First-principles data

Task: estimate the PET-MAD-S 1.6 (machine-learned potential) result for GaAl$_2$B$_2$P$_5$ (space group R3m).
Answer: softest optical mode frequency at q = 0 (negative if unstable) 76.18 cm⁻¹

Q: What does DFT-r2SCAN give for RhCoZnAl (space group F-43m)?
A: The volume is 12.4 A^3/atom.

Task: estimate the HSE12s result for NiZnAs (nickel zinc arsenide) (space group P4/nmm) (remark: doubtful: it includes the strain energy of another functional's geometry).
Answer: ΔE relative to F$\bar{4}$3m -11.55 meV atom⁻¹

Task: estimate the GFN1-xTB (tight binding) result for Sn9Si7 (space group P3m1) (-1.5% biaxial strain in the (0001) plane).
Answer: volume 27.6 A^3/atom

Task: estimate the DFT-r2SCAN result for Zn$_3$CdGa$_2$N$_2$O$_4$ (space group P1).
Answer: conduction-band effective mass 0.16 m_e

Task: estimate the DFT-r2SCAN result for TaNbPtCo$_3$ intermetallic (space group R3m).
Answer: calculated band gap 0.00 eV

Q: What does optPBE-vdW give for Pt$_4$Mn$_5$ intermetallic (space group I4/mmm) (using the Pt$_4$Ni$_5$ cell parameters) (remark: doubtful)?
A: The net magnetic moment μ is 0.59 μB/atom.

Q: What does DFT (LDA) give for HfMoS$_3$Te (space group P3m1) (using the HfZrS$_3$Te cell parameters)?
A: The calculated band gap is 0.00 eV.

Task: estimate the r2SCANh result for Ba$_2$Bi$_2$O$_5$ (barium bismuth oxide) (space group P2$_1$/c) (uniaxial [010] strain of +0.75%).
Answer: calculated smallest direct gap 2.998 eV

Q: What does rSCAN give for CuGaSi$_2$O$_6$ (space group R3) (+2% (0001) biaxial strain, out-of-plane dimension fixed)?
A: The conduction-band effective mass is 0.35 m_e.

Q: What does BLYP give for Sc$_3$RuIr$_2$Al$_3$ intermetallic (space group P$\bar{6}$2m) (uniaxial [0001] strain of -3.6%)?
A: The mean density of states in a window of roughly ±0.2 eV centred on E$_F$ is 0.783 states/eV per atom.

Q: What does DFT-PBEsol give for Ge$_6$SnSi$_3$C$_6$ (space group Pm) (+2% equibiaxial strain in (001)) (remark: doubtful: two programs disagree under PBEsol)?
A: The E$_{strained}$ − E$_{unstrained}$ is 11.70 meV atom⁻¹.

Task: estimate the DFT-HSE06 result for 2H-ScCuO$_2$ (space group P6$_3$/mmc).
Answer: calculated smallest direct gap 3.800 eV
Measurements on ScCuO2 (3-layer polytype, R-3m) find an optical gap of 3.88 eV (powder, UV-vis absorption spectra).

Task: estimate the DFT-PBEsol result for La$_2$Pt$_3$Hg$_3$ intermetallic (space group Amm2) (-0.8% equibiaxial strain in (001)).
Answer: volume 22.0 A^3/atom

Q: What does GW (G₀W₀@r2SCAN) give for Pb$_2$ScTaO$_6$ (lead scandium tantalum oxide) (space group Pmm2)?
A: The calculated band gap is 3.33 eV.

Task: estimate the HSE06+D3(BJ) result for C$_{10}$H$_8$N$_2$S (space group P$\bar{1}$).
Answer: calculated smallest direct gap 4.250 eV and directional harmonic mean hole mass ⟨1/m$_h$*⟩⁻¹ 3.216 m_e

Q: What does PBEsol+DMFT give for MgZr$_3$Ir$_2$NiZn$_2$ (space group Amm2)?
A: The largest paramagnetic-state d-shell local moment at long times is 0.027 Bohr magnetons, the largest equal-time local magnetic moment of any d shell is 0.905 Bohr magnetons and the quasi-particle mass in units of the bare band mass is 1.024.

Task: estimate the WC result for Sn$_2$HgC$_3$N$_6$ (space group C2/m).
Answer: directional harmonic mean hole mass ⟨1/m$_h$*⟩⁻¹ 0.874 m_e

Q: What does MS-B86bl give for V$_2$MoS$_6$ (vanadium molybdenum sulfide) (space group P$\bar{6}$m2)?
A: The net magnetic moment μ is 0.22 μB/atom.

Q: What does MACE-MPA-0 (machine-learned potential) give for FeWO4 (space group P-1)?
A: The volume is 12.1 A^3/atom.
In the lab, FeWO4 (P2/c) shows a volume of 11.13 Å³/atom (diffraction).

Q: What does PET-OMat-S (machine-learned potential) give for Hf6SnBi2 (space group P-62m)?
A: The second-order elastic constant C$_{44}$ is 42.92 GPa, the Voigt-Reuss-Hill Poisson ratio ν$_{VRH}$ is 0.373, the polycrystalline longitudinal sound velocity is 3.373 km s⁻¹, the v$_t$ (polycrystal) is 1.518 km s⁻¹ and the θ$_D$^el is 178.9 K.

Task: estimate the DFT (LDA) result for Au$_6$In$_2$Sn intermetallic (space group C2/m).
Answer: mean density of states in a window of roughly ±0.2 eV centred on E$_F$ 0.308 states/eV per atom

Task: estimate the DFT-PBEsol result for Hf4FeZn (space group P4/mmm) (remark: without LO-TO splitting).
Answer: maximum zone-center phonon frequency (no LO-TO splitting) 184 cm⁻¹

Task: estimate the DFT-r2SCAN result for SrH2F4 (space group Fddd) (on the lattice of CaH2F4).
Answer: calculated band gap 8.97 eV